Calculated properties

When Ta2O5 (Cmmm) (started as P2/m) is calculated with PBEsol, the average volume per atom is 14 Å³/atom. Measurements on Ta2O5 (Pmmm) find a volume of 12.73 Å³/atom (diffraction).

We ran r2SCAN on Ga4AlBN6 (P3m1) and found that its average volume per atom is 10 Å³/atom.

When Au2AgIn (I4/mmm) is calculated with HSE06, the average volume per atom is 19 Å³/atom.

We ran OFR2 on Fe2Pd5Ni2Si (P4/mmm) and found that its average volume per atom is 13 Å³/atom.